Simulation summary

Bi2OS2 in No. 129, +6.75% shear strain between [001] and [100]
functional: r2SCAN+D3(BJ)
remark: without LO-TO splitting
highest zone-center phonon: 486 cm⁻¹

YMn2SiP in I4mm
functional: DFT-PBEsol
remark: without LO-TO splitting
highest zone-center phonon: 400 cm⁻¹

MgGeO3 in No. 11, +3.6% biaxial strain in the (001) plane, other dimensions held
functional: HSE06+D3
remark: without LO-TO splitting
highest zone-center phonon: 835 cm⁻¹
experiment: unstrained MgGeO3 (R-3): highest zone-centre phonon = 722 cm⁻¹ (powder, Raman and infrared spectroscopy)

WO2 in No. 225
functional: WC
remark: without LO-TO splitting
highest zone-center phonon: 551 cm⁻¹

Y2OsAgC in P4/mmm
functional: DFT-HSE06
remark: without LO-TO splitting
highest zone-center phonon: 797 cm⁻¹

RaMg2SeS2 in No. 71
functional: DFT-PBEsol
remark: without LO-TO splitting
highest zone-center phonon: 302 cm⁻¹

Zr2V2CN3 in No. 65
functional: DFT-HSE06
remark: without LO-TO splitting
highest zone-center phonon: 751 cm⁻¹

CaInLaGa in No. 216
functional: DFT-PBEsol
remark: without LO-TO splitting
highest zone-center phonon: 168 cm⁻¹

In2Ga2PSb3 in No. 8, at 4.5 GPa
functional: DFT-r2SCAN
remark: without LO-TO splitting
highest zone-center phonon: 364 cm⁻¹

CaGa2O4 in No. 11
functional: DFT-PBEsol
remark: without LO-TO splitting
highest zone-center phonon: 648 cm⁻¹

Re2CoAl3 in P4/mmm
functional: DFT-PBEsol
remark: without LO-TO splitting
highest zone-center phonon: 384 cm⁻¹

Ca4P2ClBr in No. 10, on the lattice of Sr4P2ClBr
functional: DFT-PBEsol
remark: without LO-TO splitting
highest zone-center phonon: 256 cm⁻¹